Calculated properties

1. WVS4, sheet: PBEsol density of states within about 0.2 eV of the Fermi energy 0.494 states/eV per atom
2. CuPbBi2 (P4/mmm): LDA density of states within about 0.2 eV of the Fermi energy 0.455 states/eV per atom, mean Fermi velocity ⟨v_F⟩ 9.750 10⁵ m/s
3. Sn6SiC5 (Cm): r2SCAN heat of formation 0.92 eV per atom
4. ZrP2 (zirconium diphosphide) (Pnma), -0.5% uniaxial strain along [010]: PBEsol lattice constant a 6.428 Å, b 3.463 Å, cell parameter along the c axis 8.738 Å, crystallographic density D_x 5.231 g cm⁻³, mean NN distance 2.579 Å, shortest P nearest-neighbour distance 2.360 Å [expt.: ZrP2 (distorted PbCl2 type, orthorhombic, Pnma): a = 6.493, b = 3.512, c = 8.743 Å (Pnma setting, powder XRD, on the paper's own axes); unstrained ZrP2 (Pnma): density 5.098 g/cm³ (X-ray)]
5. NaLaHf2O6 (P4/mmm): PBEsol lattice constant a 4.059 Å, cell parameter along the c axis 8.259 Å, crystallographic density D_x 7.505 g cm⁻³, mean NN distance 2.199 Å
6. Mn3Ga (Pm-3n): PBEsol mean atomic volume 11.1 A^3/atom
7. γ-copper(I) chloride, +4.5% uniaxial strain along [110], other dimensions held: PET-OMAD-S+D3(BJ) (machine-learned potential) strain energy 9.042 meV per atom, uniaxial stress (tension positive) 3.618 GPa
8. Mg10GaBi (C2): SevenNet-0 (machine-learned potential) (remark: without LO-TO splitting) maximum zone-center phonon frequency (no LO-TO splitting) 217 1/cm